First-principles data

PBEsol predicts that MgCu2In (space group Fm-3m) has a cell volume per atom of 15.4 Å³/atom.
r²SCAN predicts that HfZrAl3 (space group C2, No. 5) has a cell volume per atom of 18.2 Å³/atom.
EAM (force field) predicts that gamma′-Ni3Al (space group Pm-3m) has a cell volume per atom of 12.1 Å³/atom.
PBEsol predicts that Au3Ge2 (space group P-1, No. 2) has a cell volume per atom of 18.4 Å³/atom.
MACE-MPA-0 (machine-learned potential) gives SrCa3MgZn3 (space group Fmmm, No. 69) a cell volume per atom of 27.8 Å³/atom.
PET-MAD-S 1.6 (machine-learned potential) predicts that CuAu3In8 (space group P422) has a cell volume per atom of 21.6 Å³/atom.
PBEsol gives Cu4Hg2SnGeS8 (space group Amm2, No. 38) a cell volume per atom of 20.2 Å³/atom.
r²SCAN predicts that SrYO4 (space group C2/m, No. 12) has a cell volume per atom of 14.6 Å³/atom.
SevenNet-0 (machine-learned potential) gives ZrCu2Si2 (space group I4/mmm, No. 139) a cell volume per atom of 14.5 Å³/atom.
PBEsol predicts that Ti2AgAu3 (space group Imma, No. 74) has a cell volume per atom of 16.6 Å³/atom.
r²SCAN gives Ti4Nb3Pt2 (space group P-3m1, No. 164) a cell volume per atom of 16.2 Å³/atom.
PBEsol predicts that Ni3Fe (space group P4/nmm, No. 129) has a cell volume per atom of 10.6 Å³/atom. In experiments on Ni3Fe (Pm-3m), the volume is 11.14 Å³/atom (diffraction).
PET-OMat-S (machine-learned potential) predicts that Ir4Al2InSn3 (space group Pm, No. 6) has a cell volume per atom of 18.7 Å³/atom.
HSE06 predicts that Na2PdH4 (space group I4/mmm, No. 139) has a cell volume per atom of 13.2 Å³/atom.
MACE-MPA-0 (machine-learned potential) gives WIrCo2 (space group Cmcm) a cell volume per atom of 12.7 Å³/atom.
MACE-MPA-0 (machine-learned potential) predicts that orthorhombic perovskite ScVO3 has a cell volume per atom of 10.8 Å³/atom.